Computed values

Bi24V2O41 [P222]
functional: PBE0
V/N: 16.4 Å³ per atom

Ca3PdN [Pm-3m], (110) surface
functional: r2SCAN meta-GGA
vacuum work function: 2.56 eV

NaGdO2 [R-3m]
functional: an estimate of Ce³⁺'s light (PBEsol ΔSCF and a learned potential's force constants)
estimated ΔE_Stokes(Ce³⁺): 0.14 eV
estimated spectral width of each of the two luminescence bands of trivalent cerium at 300 K: 161 meV

Sr9Cu2Zn4O14 [C2/m]
functional: HSE06 hybrid DFT
theoretical band gap: 3.63 eV

Ho3GaS6 [Cmc21]
functional: r2SCAN+rVV10
heat of formation: -2.04 eV/atom

SrBe2P2 [I4/mmm]
functional: HSE06 hybrid DFT
theoretical min. direct gap: 1.49 eV
theoretical electronic band gap Eg with SOC included: 1.28 eV
ρ: 3.33 g cm⁻³
energy relative to competing phases: -118 meV/atom

Ba18Sr35ZnO54 [P1]
functional: r2SCAN meta-GGA
ρ: 5.40 g cm⁻³
energy relative to competing phases: 36 meV/atom
cohesion energy: 5.20 eV/atom

InSbS3 [Pnma]
functional: HSE06 hybrid DFT
theoretical min. direct gap: 2.27 eV
theoretical electronic band gap Eg with SOC included: 2.10 eV

Zn2InAsTe2 [P3m1]
functional: r2SCAN meta-GGA
theoretical band gap: 0.82 eV

NaV3O8 [P21/m]
functional: DD-RSH-CAM
theoretical DD-RSH-CAM Eg(min. direct) − Eg(fundamental): 0.20 eV

Ho2Hf2O7 [Fd-3m]
functional: r2SCAN meta-GGA
heat of formation: -3.85 eV/atom

K2Ti4O9(100) slab [C2/m]
functional: r2SCAN meta-GGA
energy of adsorption Ead of H bound to an anion: 0.92 eV

Sr5Ta4O15(01-13) slab [P-3m1]
functional: r2SCAN meta-GGA
surface energy σ: 1.04 J/m^2

FeNb4Se8 [P63/mmc]
functional: r2SCAN+rVV10
V/N: 20.4 Å³ per atom

antifluorite K2Te
functional: r2SCAN+rVV10
ρ: 2.55 g cm⁻³
energy relative to competing phases: -160 meV/atom
cohesion energy: 2.65 eV/atom
observed: density = 2.51 g/cm³ (fluorite, X-ray), cohesive energy = 2.52 eV per atom (heats of formation)

TaNb4C4 [I4/m], sulfur interstitial
functional: r2SCAN meta-GGA
remark: with one C atom pushed out of its site, with the framework broken
Eb of one added S atom: 0.19 eV

GdPdIn [P-62m]
functional: r2SCAN meta-GGA
ρ: 9.44 g cm⁻³
energy relative to competing phases: -44 meV/atom
cohesion energy: 4.37 eV/atom
density of states at the Fermi energy: 0.54 per eV per atom

AgW2SbO8(010) slab [C2/m]
functional: HSE06, with the vacuum from r2SCAN+rVV10
ionization energy I from DFT-HSE06: 6.46 eV
HSE06 electron affinity of the most stable surface: 3.20 eV

Sc2Te5O13 [P-1]
functional: r2SCAN+rVV10
bulk modulus K: 55 GPa

Mn3Al2Ge(131) slab [Cmmm]
functional: RPBE
ΔE_C (RPBE): 2.34 eV

CaIrO3(010) slab [Pnma]
functional: PET-MAD
non-dissociative H2O adsorption energy for structures optimised and evaluated with a machine-learning interatomic potential: -1.32 eV

La2O2(O2) [C2/m], silver interstitial
functional: r2SCAN, against HSE06's band edges
donor level below the CBM: 3.28 eV

Na2HgTe2 [Ibam]
functional: G₀W₀@r2SCAN (with r2SCAN's spin-orbit coupling added)
theoretical direct bandgap Eg,dir (G0W0 with SOC): 1.84 eV
theoretical Eg,dir − Eg (G0W0+SOC): 0.46 eV

TiTa4W3 [Pmmm]
functional: r2SCAN meta-GGA
V/N: 17.0 Å³ per atom